Computed values

Q: What does HSE06@PBE give for monoclinic Ge3Sn3N8 (space group Pm, #6)?
A: The theoretical lowest direct band-gap energy E_dir is 2.049 eV.

When In0.75Ga0.25As (alloy, F-43m) is measured, the band gap is 0.57 eV (12 K, band-to-band photoluminescence peak).
Q: What does SCAN give for cubic In3GaAs4 (space group P-43m, #215) (remark: doubtful: the gap is so narrow that the bands may be crossed or inverted)?
A: The theoretical lowest direct band-gap energy E_dir is 0.039 eV.

When ZnTe (sphalerite, F-43m) is measured, the band gap is 2.25 eV (at Γ).
Task: estimate the HSEsol result for hexagonal ZnTe (zinc telluride) (space group P6_3mc, #186).
Answer: theoretical lowest direct band-gap energy E_dir 2.156 eV

Task: estimate the HSE06@PBE result for a sheet of Mo2SeS3 (-2.4% uniaxial strain along a shortest lattice vector).
Answer: theoretical lowest direct band-gap energy E_dir 2.307 eV

Q: What does HSE06@PBE give for trigonal InAl4GaN6 (space group P3m1, #156)?
A: The theoretical lowest direct band-gap energy E_dir is 2.705 eV.

Q: What does GW (G₀W₀@PBEsol) give for trigonal Al3P2As (space group P3m1, #156)?
A: The theoretical lowest direct band-gap energy E_dir is 3.240 eV.

Task: estimate the PBEsol result for SrLaGaO4 (space group I4mm) (+1% uniaxial strain along [110]).
Answer: theoretical lowest direct band-gap energy E_dir 3.472 eV

When Cd0.5Zn0.5S0.5Se0.5 (wurtzite, P63mc) is measured, the band gap is 2.45 eV (film, 300 K, optical transmission).
Q: What does WC give for CdZnSSe (space group Pmm2) (+0.8% uniaxial strain along [001])?
A: The theoretical lowest direct band-gap energy E_dir is 0.707 eV.